{"formula": "Hf2Ge", "case": "(101) slab, about 8 Å thick, with zinc in place of the outermost hafnium", "xc": "PBE", "workfunction [eV]": 4.15}
{"formula": "ordered Ta0.25Nb0.75N", "sg": "Imm2", "xc": "PET-MAD-S 1.6 (machine-learned potential)", "cell volume per atom [A^3/atom]": 10.7}
{"formula": "LaSH", "sg": "P4/nmm", "case": "(100)-oriented surface, film thickness 16.3 Å", "xc": "revPBE+D3(BJ)", "remark": "doubtful: it includes the strain energy of another functional's geometry", "surface energy γ [J/m2]": 1.40}
{"formula": "nevskite (bismuth monoselenide)", "case": "antimony on the bismuth site (site 2 of 3), 1 of 18 replaced", "xc": "PET-OMat-S+D3(BJ) (machine-learned potential)", "substitution energy [eV]": 0.29}
{"formula": "NbW2S6", "sg": "Cm", "xc": "GFN1-xTB (tight binding)", "average DOS within approximately ±0.4 eV of the Fermi level [states/eV per atom]": 0.474}
{"formula": "In2Al3P4As", "sg": "R3m", "xc": "LDA", "theoretical energy band gap [eV]": 1.29}
{"formula": "ordered GeS0.25Se0.75", "sg": "Pm", "case": "boron on the germanium site (site 3 of 4), 1 of 16 replaced", "xc": "r2SCAN+rVV10", "theoretical widest gap in the density of states around EF [eV]": 0.463, "theoretical energy gap between occupied and unoccupied states [eV]": 0.440, "measured": "GeS0.25Se0.75 (alloy, Pnma): band gap 1.27 eV (nanostructure, diffuse reflectance)"}
{"formula": "LaYAl2O6", "sg": "R32", "case": "neutral oxygen-site vacancy (6-fold site), 40-atom simulation cell", "xc": "PBE", "average outward displacement of the defect's nearest neighbors [Å]": 0.002, "displacement d_max of the most displaced host atom [Å]": 0.263}
{"formula": "epsilon-dititanium nitride", "case": "neutral hydrogen at an interstitial site, supercell of 24 atoms, under titanium-rich conditions", "xc": "LDA", "remark": "doubtful: it includes the strain energy of another functional's geometry", "formation enthalpy [eV]": -0.91}
{"formula": "K2Ga3", "sg": "I4/mmm", "case": "neutral Ga vacancy (4-fold site), 30-atom cell, K-rich", "xc": "MS2", "remark": "doubtful: it includes the strain energy of another functional's geometry", "formation enthalpy [eV]": 1.11}
{"formula": "Nb", "sg": "Im-3m", "case": "Ta substituting for Nb, 1 in 32", "xc": "PBE", "average DOS within approximately ±0.4 eV of the Fermi level [states/eV per atom]": 1.381}
{"formula": "α-Sn", "sg": "Fd-3m", "case": "(110) surface, 11.8 Å film, hydrogen-capped", "xc": "PBE", "ionization potential [eV]": 4.44}
{"formula": "rock-salt lithium bromide", "case": "(001)-oriented surface, film thickness 10.8 Å", "xc": "PBEsol", "electron affinity [eV]": 1.69}
{"formula": "Fe2P-type Pd2Ge", "xc": "PET-OMat-S (machine-learned potential)", "formation energy per atom [eV per atom]": -0.53}
{"formula": "In2Si2O7", "sg": "C2/m", "case": "(110) surface, 10.4 Å film", "xc": "LDA", "remark": "doubtful: it includes the strain energy of another functional's geometry", "surface energy γ [J/m2]": 1.27}
{"formula": "vacancy-ordered double perovskite rubidium hexachlorostannate", "xc": "PBEsol", "volumetric mass density [g/cc]": 3.235, "average nearest-neighbor distance [Å]": 2.696, "unit-cell edge length a [Å]": 10.10, "average nearest-neighbor distance around Rb (CN = 12) [Å]": 3.573, "measured": "a = 10.137 Å (cubic, 293 K, X-ray diffraction)"}
{"formula": "NiCuAl3", "sg": "P3m1", "xc": "EAM (force field)", "cell volume per atom [A^3/atom]": 15.9}
{"formula": "Sn4S6TeSe", "sg": "Pm", "xc": "PET-OMAD-S+D3(BJ) (machine-learned potential)", "cell volume per atom [A^3/atom]": 22.5}
{"formula": "CSi2", "sg": "Imm2", "case": "(100)-oriented surface, film thickness 9.7 Å", "xc": "PBE", "surface energy γ [J/m2]": 1.47}
{"formula": "Pt7Au", "sg": "Fm-3m", "xc": "r2SCAN", "average DOS within approximately ±0.4 eV of the Fermi level [states/eV per atom]": 1.220}
{"formula": "InTe (indium monotelluride)", "sg": "Pnnm", "xc": "TPSS", "remark": "doubtful: it includes the strain energy of another functional's geometry", "formation energy per atom [eV per atom]": -0.26, "measured": "InTe (I4/mcm): formation enthalpy -71.2 kJ/mol (298.15 K, direct synthesis in a calorimetric bomb)"}
{"formula": "AlCu", "sg": "R-3m", "case": "gallium on the aluminum site, 1 of 16 replaced", "xc": "PET-OMAD-S (machine-learned potential)", "substitution energy [eV]": 0.11}
{"formula": "Ni2Cu5", "sg": "R-3m", "case": "(11-20)-oriented surface, film thickness 5.1 Å", "xc": "PBE", "theoretical energy band gap [eV]": 0.00}
{"formula": "rutile tin dioxide", "sg": "P42/mnm", "case": "(001)-oriented surface, film thickness 8.0 Å", "xc": "PBEsol", "electron affinity [eV]": 5.86, "measured": "SnO2 (rutile, P42/mnm): electron affinity 4.5 eV (approximate, from conduction band minimum versus vacuum)"}
{"formula": "wurtzite boron phosphide", "case": "(11-20)-oriented surface, film thickness 4.7 Å", "xc": "RPBE", "remark": "doubtful: it includes the strain energy of another functional's geometry", "surface energy γ [J/m2]": 1.60}
{"formula": "ordered CoGa0.5Al0.5", "sg": "P4/mmm", "xc": "PBEsol", "cell volume per atom [A^3/atom]": 11.3}
{"formula": "In4Al3GaO12", "sg": "R3", "xc": "PBE", "remark": "doubtful", "hole eff. mass (directional harmonic avg.) [m₀]": 2.165}
{"formula": "InGa2Al3N6", "sg": "Cm", "case": "germanium on the aluminum site (site 3 of 3), with 11.1% germanium", "xc": "TPSS", "theoretical widest gap in the density of states around EF [eV]": 1.729, "theoretical energy gap between occupied and unoccupied states [eV]": 0.000}
{"formula": "BaPbGe2", "sg": "C2/m", "xc": "MS2", "remark": "doubtful", "average DOS within approximately ±0.4 eV of the Fermi level [states/eV per atom]": 0.437}
{"formula": "6H-Ba4Ta2O9", "sg": "P63/m", "xc": "PBEsol", "unit-cell edge length a [Å]": 6.078, "unit cell dimension c [Å]": 16.55, "measured": "a = 6.189, c = 16.128 Å (diffraction)"}
{"formula": "SiS2 (silicon disulfide)", "sg": "P21/c", "case": "free-standing 2D crystal, 1 monolayer", "xc": "r2SCAN+rVV10", "electron affinity [eV]": 3.05}
{"formula": "CoAl (cobalt aluminide)", "sg": "Pmmn", "case": "(100)-oriented surface, film thickness 6.7 Å", "xc": "PBE", "net spin moment [Bohr magnetons per atom]": 0.48}